Simulation summary

We ran r²SCAN on Ta incorporated on the Sn sublattice in wurtzite-stannite Cu2ZnSnS4 (on 1 of 4 sublattice sites) and found that its substitution energy is -0.66 eV.
When YbAu3 (Pmmn) is calculated with PBEsol, the atomic volume is 18.9 Å³ per atom. As measured, YbAu3 (Pmmn) has a volume of 18.70 Å³/atom (diffraction).
When the PdSn (10-10) surface (P6_3/mmc) (14.1 Å thick film) is calculated with N12, the electronic DOS in a window of about ±0.2 eV centered on the Fermi energy is 0.555 states/eV per atom.
When Mn incorporated on the Co sublattice (9-fold site) in Y6Co2Zn (Immm) (on 1 of 8 sublattice sites) is calculated with r2SCAN+rVV10 (remark: doubtful: it includes the strain energy of another functional's geometry), the substitution energy is 0.09 eV.
When CaNiSi3 (I4mm) is calculated with r²SCAN, the atomic volume is 15.9 Å³ per atom.
We ran BLYP on the Sc2AlSi2 (100) surface (P4/mbm) (13.1 Å thick film) and found that its WF is 2.84 eV.
When LiSbS (P2_1/m) is calculated with N12, the theoretical bandgap is 0.00 eV.
We ran PBEsol on neutral Cu at an interstitial site in Ca2Pb (Pnma) (calculated in a cell of 24 atoms) and found that its maximum host-atom displacement Δr_max is 0.540 Å.
We ran PBEsol on a neutral Rh vacancy (6-fold site) in AgRh5Se8 (I-4m2) (28-atom cell) and found that its electronic DOS in a window of about ±0.4 eV centered on the Fermi energy is 0.548 states/eV per atom.
When the FePtNi (001) surface (C2) (10.6 Å thick film) is calculated with PBEsol, the specific surface energy is 2.10 J/m2.
We ran PBEsol on a neutral Sn vacancy in K2H6SnO6 (R-3) (60-atom cell, from the pure elements) and found that its E_form is 8.06 eV.
We ran PBEsol on Pd3C (P6_322) and found that its electronic DOS in a window of about ±0.4 eV centered on the Fermi energy is 0.433 states/eV per atom, its Voigt–Reuss–Hill shear modulus is 64.23 GPa, its Young's modulus (Voigt–Reuss–Hill average) is 175.1 GPa, its C11 is 289.8 GPa, its C12 is 179.9 GPa and its C13 is 171.6 GPa.